With CHGNet 0.3.0 (machine-learned potential), we obtain for CsRbBi₂F₈ in No. 10 (+1% (010) biaxial strain, out-of-plane dimension fixed) an E_strain of 1.085 meV/atom and an avg. in-plane stress (+ = tension) of 0.872 GPa. With PBE, we obtain for WCrP4 in Cm (on the lattice of WReP4) a theoretical band gap of 0.00 eV. Calculations on GeSi5N8 in Pm (-2.4% biaxial strain in the (001) plane) with GFN1-xTB (tight binding) yield an E_strain of 13.74 meV/atom and an avg. in-plane stress (+ = tension) of -8.069 GPa. Calculations on Al₂AsSb in No. 160 ((11-20) plane strained biaxially by -1%) with PBEsol+D3(BJ) yield a theoretical smallest valence-to-conduction band gap at the same k-point of 0.548 eV. Calculations on VAl₃N in No. 221 (same cell size and shape as VFe₃N) with revPBE yield a net magnetic moment μ of 0.17 μ_B/atom. With r2SCAN, we obtain for MnNbO₄ in No. 13 (remark: not the ground state; doubtful) a maximum site-projected spin moment of 3.239 Bohr magnetons. With PBE, we obtain for anatase TiO₂ an atomic volume of 11.7 Å3/atom. Measurements on TiO2 (I41/amd) find a volume of 12.01 Å³/atom (diffraction). With HSE06, we obtain for YbMg2Sb2 in P-3m1 (+0.75% biaxial strain in the (0001) plane) (remark: 4f levels left out) a theoretical smallest valence-to-conduction band gap at the same k-point of 1.859 eV. With PET-OMAD-S (machine-learned potential), we obtain for InTe in No. 71 an atomic volume of 29.0 Å3/atom. When InTe (Fm-3m) is measured, the volume is 29.22 Å³/atom (diffraction). With Tersoff (force field), we obtain for GeSi₂ in No. 8 (under uniaxial strain of +0.75% in the [001] direction) an atomic volume of 20.9 Å3/atom. With PBEsol, we obtain for Fe3AlGe in Pm-3m a heat of formation of 0.80 eV atom⁻¹. Calculations on Ba2SbNbTe6 in P-3m1 with PET-MAD-S 1.6 (machine-learned potential) yield a lowest Γ-point phonon frequency excluding acoustic modes (imaginary reported as negative) of -74.20 1/cm. Calculations on IrWO₅ in No. 38 (under uniaxial strain of -1% in the [010] direction) with r2SCAN yield a theoretical band gap of 0.00 eV. With PBE, we obtain for B3NP2 in Imm2 (+3% biaxial strain in the (100) plane, other dimensions held) a hole effective mass (harmonic mean over directions) of 0.299 m_e. Calculations on WSe₃ in No. 14 with PBEsol yield a mean first-shell distance ⟨R⟩ for the Se site of 2.457 angstrom. Calculations on SrSn₂As₂ in No. 166 ((0001) plane strained biaxially by -1.6%) with PBEsol yield a lowest Γ-point phonon frequency excluding acoustic modes (imaginary reported as negative) of 64.68 1/cm.